With r2SCAN, we obtain for K2HfH2F4 in Amm2 a bulk modulus K of 58 GPa.

With r2SCAN, we obtain for the (0001) surface of TaIr3 in R-3m (11.1 Å film) a density of states N(E) averaged over approximately EF ± 0.2 eV of 0.656 states/eV per atom.

With r2SCAN+D3(BJ), we obtain for P substituting for Se (next to 3 Sn) in SnPtS3Se in Cm (1 in 6) a substitution energy E_sub of 2.05 eV.

Calculations on ZnCPN in Fdd2 with PET-OMAD-S (machine-learned potential) (remark: doubtful: the cell and its end members may not have kept one structure) yield an energy relative to the composition-weighted average of ZnCN2 and ZnCP2 in their I-42d forms of 17.31 meV atom⁻¹.

With HSE12, we obtain for Pt3Si in Pnma a density of states N(E) averaged over approximately EF ± 0.4 eV of 0.182 states/eV per atom.

Calculations on the (100) facet of Zn4MgSe5 in I-4 (4.5 Å film) with HSEsol yield a calculated minimum direct band gap of 3.146 eV.

Calculations on the (10-10) surface of TiVInC in P63mc (13.2 Å film) with PBEsol yield a magnetization M of 0.08 μ_B/atom.

Calculations on Sr substituting for Y in YCu2Ga2 in I4/mmm (1 in 5) with r2SCAN (remark: doubtful: the average over energy may be far from the value at the Fermi level itself, and can even change the other way) yield a density of states N(E) averaged over approximately EF ± 0.4 eV of 0.462 states/eV per atom.

With PBEsol, we obtain for the (010) facet of lithium metatitanate in C2/c (4.3 Å film) a VBM depth below vacuum of 6.09 eV.

With r2SCAN, we obtain for substitutional copper on the cobalt site (Cu_Co) (site 2 of 4) in cobalt aluminide in P3m1 (25% Cu) a density of states N(E) averaged over approximately EF ± 0.4 eV of 0.586 states/eV per atom, a degree of spin polarisation around EF of -39.08 %, a total spin magnetic moment of the cell of 3.585 Bohr magnetons and a max. atomic spin moment ms of 1.519 Bohr magnetons.

With LDA, we obtain for substitutional platinum on the silver site (Pt_Ag) (next to 8 Ag and 4 Sn) in SnGa2In2Ag7 in Cmmm (1 in 14) a density of states N(E) averaged over approximately EF ± 0.4 eV of 0.311 states/eV per atom.

With r2SCAN, we obtain for neutral hydrogen in an interstitial position (H_i) in PtIrSc2 in Cmmm (32-atom cell) a density of states N(E) averaged over approximately EF ± 0.4 eV of 0.460 states/eV per atom.

Calculations on a neutral missing aluminum atom (v_Al) (site 2 of 3) in Al6Ni3Co2Ru in I4mm (24-atom cell) with PBEsol+DMFT yield a largest screened d-shell local moment in the paramagnetic phase of 0.303 Bohr magnetons and a largest instantaneous d-shell moment m_inst of 1.376 Bohr magnetons.

Calculations on the (110) facet of NaCl-type barium polonide (5.0 Å film) with r2SCAN+D4+SOC (remark: doubtful: it includes the strain energy of another functional's geometry) yield an E_surf of 0.48 J/m^2.

Calculations on the (100) facet of NiPtCo2 in I4/mmm (5.4 Å film) with HSE12s (remark: doubtful: the cells may be in different spin or electronic states, so their differences needn't come from the stated change) yield a vacuum work function of 4.38 eV.

Calculations on substitutional selenium on the arsenic site (Se_As) (site 3 of 3) in In8P4As3Sb in P3m1 (1 in 9) with r2SCAN yield a calculated E_LUMO − E_HOMO of 0.000 eV.

With PET-OMat-S (machine-learned potential), we obtain for a neutral missing hafnium atom (v_Hf) (site 2 of 2) in NbTiHf2N4 in I-4m2 (32-atom cell, from the pure elements) an E_form of 2.64 eV.

Calculations on a neutral C interstitial in Ta2Mo in P-3m1 (36-atom cell) with PBEsol yield a density of states N(E) averaged over approximately EF ± 0.4 eV of 0.845 states/eV per atom.

With BLYP, we obtain for In2Mg2Ca3 in Immm a ΘD (elastic) of 259.9 K.

With HSE06, we obtain for the (100) surface of RuNi4Al5 in C2/m (11.8 Å film) (remark: doubtful: it includes the strain energy of another functional's geometry) an E_surf of 1.98 J/m^2.

With BEEF-vdW, we obtain for the (101) facet of FeMn2B2 in P4/mbm (7.7 Å film) a density of states N(E) averaged over approximately EF ± 0.2 eV of 0.766 states/eV per atom, a degree of spin polarisation around EF of 20.01 % and a max. atomic spin moment ms of 3.146 Bohr magnetons.

With DD-r2SCANH, we obtain for substitutional lutetium on the titanium site (Lu_Ti) in titanium dioxide-II in Pbcn (1 in 16) a calculated maximum gap around the Fermi energy of 3.875 eV and a calculated E_LUMO − E_HOMO of 0.000 eV. As measured, TiO2 (Pbcn) has a band gap of 3.18 eV (powder, nanostructure, valence-loss EELS and UV-VIS diffuse reflectance).

Calculations on LaZn2GaAl in Imm2 with PET-MAD-S 1.6 (machine-learned potential) yield a lowest ω_opt(Γ) (< 0 if imaginary) of 59.13 cm⁻¹.

Calculations on Sn2HgZnTl4S8 in P2 with HSE06 yield a density of 5.741 g/cm^3, a mean nearest-neighbour distance of 2.594 Å, a lattice parameter a of 7.100 Å, a unit-cell edge length b of 8.961 Å, a length of lattice vector c of 7.197 Å and a conventional unit-cell parameter β of 94.90 °.

With r2SCAN+D3(BJ), we obtain for substitutional sodium on the indium site (Na_In) (6-fold site) in In3Se4 in R-3m (1 in 12) (remark: doubtful) a substitution energy E_sub of -1.47 eV.

Calculations on a neutral missing oxygen atom (v_O) (next to 1 Nb and 1 Ti) in Ti2NbBa3O9 in P-3m1 (30-atom cell) with MS1 yield a density of states N(E) averaged over approximately EF ± 0.4 eV of 0.284 states/eV per atom.

Calculations on a neutral Ca vacancy in Sr2CaSbBr3 in P4/mmm (28-atom cell, from the pure elements) with MACE-MPA-0 (machine-learned potential) yield an E_form of 2.20 eV.

Calculations on a neutral missing silicon atom (v_Si) (site 8 of 8) in Ti2ZrHfSi8 in Pm (24-atom cell) with r2SCAN yield a mean outward relaxation of the nearest neighbours around the defect of 0.013 Å and a largest atomic shift in the host crystal of 0.117 Å.

Calculations on a neutral Cu-on-Au antisite (site 1 of 3) in Sr2Au4CuSi3 in P-4m2 (30-atom cell) with MS0 yield a density of states N(E) averaged over approximately EF ± 0.4 eV of 0.344 states/eV per atom.

With r2SCAN+D3(BJ)-ATM, we obtain for the (100) surface of BaPd2InGe in P4/nmm (9.0 Å film) a vacuum work function of 3.32 eV.

Calculations on Ga4Se3S in C2/m with r2SCAN-L (remark: doubtful: it includes the strain energy of another functional's geometry) yield an enthalpy of formation of -0.68 eV/atom.

Calculations on Fe4Pd2Pt3 in Fmm2 with MACE-MPA-0 (machine-learned potential) yield a ΘD (elastic) of 332.7 K.